Calculated properties

tetragonal spinel cadmium manganite was studied in r2SCAN+U+rVV10, where its ΔEf equals -1.85 eV/atom. Ca2Pt2Tl (Immm) (element: H) was studied in DFT-r2SCAN, where its calculated band gap after filling with hydrogen equals 0.00 eV. Within r2SCAN+rVV10, BaMgTe2 (I4/mcm) is found to have a ΔEf of -1.52 eV/atom. Within DFT-r2SCAN, W8B2C7 (R-3m) is found to have a volume of 10.2 Å3/atom. Within derived from G0W0 with the Bethe-Salpeter equation (from r2SCAN), MgAl2TiO6 (R3) is found to have a calculated absolute difference between the optical band gap and 5.2 eV of 0.26 eV. YNiO3 (yttrium nickelate) (Pnma) was studied in DFT-r2SCAN, where its largest atomic magnetic moment equals 1.32 μ_B, its saturation magnetization equals 0.22 T and its energy of the lowest non-ferromagnetic order relative to the ferromagnetic state equals 10 meV per magnetic atom. Experiment gives YNiO3 (monoclinic distorted perovskite, insulating state, P21/c) an ordered moment of 1.4 μB (powder, for Ni). Within DFT-r2SCAN, FeCoSi (Imm2) is found to have a volumetric mass density of 7.41 g/cm^3, a formation energy with respect to competing phases of 32 meV/atom, an E_coh per atom of 5.04 eV/atom and a DOS at the Fermi level of 0.24 per eV per atom. Li2CO3 (C2221) was studied in PBE0, where its calculated smallest direct band-gap energy Eg,dir equals 8.50 eV, its volumetric mass density equals 2.06 g/cm^3 and its formation energy with respect to competing phases equals 15 meV/atom. As measured, Li2CO3 (C2/c) has an optical gap of 7.5 eV (roughly, between 7.1 and 7.6 eV by the onset's assumed shape, at 295 K, by reflection electron energy loss spectroscopy). As measured, Li2CO3 (zabuyelite, C2/c) has a density of 2.1 g/cm³ (single crystal, calculated from X-ray cell).